Q: What does r2SCAN give for TiNbSi [P4/mbm]?
A: The magnetic moment is 0.00 μB per atom.

Task: estimate the r2SCAN result for CeMoB4 [#65].
Answer: density 7.07 g/cm³, cohesive energy 6.34 eV/atom and states at Fermi level 0.616 per eV per atom

Q: What does PBE give for Sc3Ni2Si3 [#63]?
A: The shear modulus is 74 GPa and the Young's modulus is 186 GPa.

Q: What does r²SCAN with independent particles and HSE06's gap, at 589 nm give for vacancy-ordered double perovskite Cs2PdI6 (gap: HSE06, wavelength: 589, thickness: 500)?
A: The refractive index at 589 nm is 1.86 and the birefringence at 589 nm is 0.000.

Task: estimate the r2SCAN result for LiCoPdF6 [#102].
Answer: magnetic moment 0.00 μB per atom

Q: What does r²SCAN+U+rVV10 give for ZnFeOCl3 [#4]?
A: The density is 2.92 g/cm³ and the energy above competing phases is 119 meV/atom.

Q: What does r2SCAN give for ordered Cs0.5Na0.5CaBi [#164]?
A: The formation energy is -0.83 eV per atom.

Task: estimate the r²SCAN+U result for LiFeSiO4 [#7].
Answer: calculated least direct gap 3.40 eV

Task: estimate the DD-r²SCANH with spin-orbit coupling result for KAgTe [#194].
Answer: excess of the least direct gap over the band gap by DD-r2SCANH 0.00 eV

Q: What does r²SCAN+rVV10 give for RhSCl [#160]?
A: The density is 4.90 g/cm³, the energy above competing phases is -12 meV/atom and the cohesive energy is 4.19 eV/atom.

Task: estimate the r²SCAN+rVV10 result for Ta3MoCN3 [Pmm2].
Answer: formation energy -1.07 eV per atom

Task: estimate the r²SCAN+rVV10 result for K2MgSiS4 [#4].
Answer: magnetic moment 0.00 μB per atom

Q: What does r²SCAN+U give for Ba2Eu2P2O [#139]?
A: The energy of the trivalent state above the divalent one is 1.08 eV per ion and the shrinkage in volume from the divalent to the trivalent state is 6.0 %.

Task: estimate the r²SCAN+rVV10 with independent particles and G0W0's gap result for Y(BH4)Br2 [I222] (gap: G0W0, wavelength: 589, thickness: 500).
Answer: electronic permittivity by independent particles 3.09

Q: What does r²SCAN+U give for LiMgVF7 [C2221] (remark: the magnetic order is undecided)?
A: The magnetic moment is 0.00 μB per atom.

Q: What does HSE06 give for Ag3PS4 (silver thiophosphate) [#31]?
A: The calculated least direct gap is 2.35 eV.
In experiments on Ag3PS4 (Pmn21), the optical gap is 2.43 eV (at room temperature, by diffuse reflectance).

Q: What does r2SCAN give for Ba2La3Cu4O10 [#107]?
A: The volume is 15.0 Å³ per atom.

Q: What does r2SCAN give for CaHg2Tl [Fm-3m]?
A: The formation energy is -0.37 eV per atom.

Q: What does r²SCAN+rVV10 give for Cu3Mn2O6 [#12]?
A: The magnetic moment is 0.45 μB per atom.

Task: estimate the PBEsol result for Sr3Ag2H9 [#164].
Answer: volume 12.1 Å³ per atom

Q: What does r2SCAN give for NaRe2O6 [#123]?
A: The energy to sulfide it with H2S is -0.75 eV per H₂S.

Q: What does r2SCAN give for Na3BiO4 [#12]?
A: The magnetic moment is 0.00 μB per atom.

Q: What does r²SCAN+rVV10 give for Rb4Nb3VO12 [#107]?
A: The volume is 15.4 Å³ per atom.

Q: What does r²SCAN+rVV10 give for BaCr2Sb2 [I4/mmm]?
A: The volume is 26.6 Å³ per atom.

Task: estimate the r2SCAN result for NiMnS2 [#26].
Answer: largest atomic moment 4.03 μB, magnetisation 0.46 T and lead of parallel spins over the best other order 39 meV per magnetic atom

Task: estimate the r²SCAN+U result for NdMg2Si2 [#123].
Answer: energy of the trivalent state above the divalent one -1.53 eV per ion and shrinkage in volume from the divalent to the trivalent state 6.2 %

Q: What does r2SCAN give for TiNi4Cd [#216]?
A: The density is 8.71 g/cm³, the energy above competing phases is 88 meV/atom, the cohesive energy is 4.29 eV/atom and the states at Fermi level is 0.68 per eV per atom.

Q: What does r²SCAN+U+rVV10 give for PbMnO3 [R-3]?
A: The largest atomic moment is 2.59 μB, the magnetisation is 0.00 T and the lead of parallel spins over the best other order is -2.5 meV per magnetic atom.

Q: What does r2SCAN give for La2CuBr [#225]?
A: The formation energy is -0.56 eV per atom.

Task: estimate the r2SCAN result for CoSeS [P213].
Answer: magnetic moment 0.33 μB per atom

Task: estimate the PBE result for ReMn5H3 [#157].
Answer: bulk modulus 201 GPa

Q: What does r2SCAN give for Cr3AlB2 [Pmm2] (no spin)?
A: The shear modulus is 144 GPa and the Young's modulus is 359 GPa.